When orthorhombic TiZrSi2 (space group No. 31) is calculated with revPBE, the density of states N(E) averaged over approximately E_F ± 0.2 eV is 0.299 states/eV per atom.
When hexagonal Fe4RbSbO7 (space group No. 186) is calculated with PBE+U, the average volume per atom is 13.8 Å^3/atom.
We ran GGA-PBEsol on tetragonal CoCu2SiS4 (space group No. 121) (pressurized to 10 GPa) and found that its net spin moment is 0.00 μ_B/atom.
When tetragonal Al2YLaO6 (space group No. 123) (under uniaxial strain of -0.8% in the [001] direction) is calculated with PBE0@PBE, the theoretical VBM–CBM gap is 5.52 eV.
When monoclinic Zn6S2Se3Te (space group No. 8) (-3.6% [010] uniaxial strain, lateral dimensions fixed) is calculated with GGA-PBEsol, the theoretical VBM–CBM gap is 0.94 eV.
We ran r²SCAN on an atomically thin sheet of NbLiCl6 and found that its conduction-band effective mass is 2.32 m_0.
When marcasite-type RuP2 (space group No. 58) (under uniaxial strain of +1% in the [100] direction) is calculated with GGA-PBEsol, the conduction-band effective mass is 0.63 m_0.
We ran SCAN on hexagonal-diamond Ge (under uniaxial strain of +1% in the [11-20] direction) (remark: without LO-TO splitting) and found that its highest phonon wavenumber at q = 0 (without LO–TO splitting) is 294 cm^-1. In the lab, unstrained Ge (4-layer polytype, P63/mmc) shows a highest zone-centre phonon of 299 cm⁻¹ (powder, Raman).
We ran HSE06@PBE on cubic LaAlO3 (space group Pm-3m) (+1% biaxial strain in the (001) plane) and found that its theoretical smallest direct gap is 5.201 eV. When unstrained LaAlO3 (perovskite, R-3c) is measured, the band gap is 5.6 eV.
When orthorhombic NbTaO5 (space group No. 26) is calculated with r2SCANh, the theoretical VBM–CBM gap is 3.91 eV.
We ran PBE+D3(BJ) on rhombohedral In2SeS (space group No. 160) and found that its a is 3.960 Å, its lattice parameter c is 24.54 Å, its volumetric mass density is 5.094 g/cm3 and its mean nearest-neighbor separation is 2.598 Å.
We ran MACE-MPA-0 (machine-learned potential) on CdZn5S5Se (space group P3m1) and found that its stiffness matrix element C44 is 22.24 GPa, its Hill-averaged Poisson ratio is 0.313, its longitudinal sound velocity v_l (polycrystalline) is 4.780 km s⁻¹, its v_t (polycrystal) is 2.495 km s⁻¹ and its Debye temperature derived from elastic moduli is 297.7 K.
When SnSi3C4 (space group Amm2) is calculated with GFN1-xTB (tight binding), the conduction-band effective mass is 0.42 m_0.
We ran r²SCAN on AgCuPdSn (space group R3m) and found that its a is 4.510 Å, its lattice parameter c is 22.22 Å, its volumetric mass density is 10.10 g/cm3, its mean nearest-neighbor separation is 2.664 Å, its minimum first-shell coordination distance d_min of Ag is 2.614 Å and its maximum first-shell Ag–neighbour separation r_max is 3.401 Å.
When hexagonal NiCr4Zr9 (space group No. 194) is calculated with GGA-PBE, the formation energy per atom is -0.03 eV atom⁻¹.
We ran r²SCAN on tetragonal PbSrO3 (space group No. 140) and found that its volumetric mass density is 7.664 g/cm3, its mean nearest-neighbor separation is 2.250 Å, its a is 5.864 Å, its lattice parameter c is 8.642 Å and its average Sr-site bond length (8 nearest neighbors) is 2.772 Å. Experiment gives PbSrO3 (orthorhombic distorted perovskite, Pnma) a density of 7.79 g/cm³.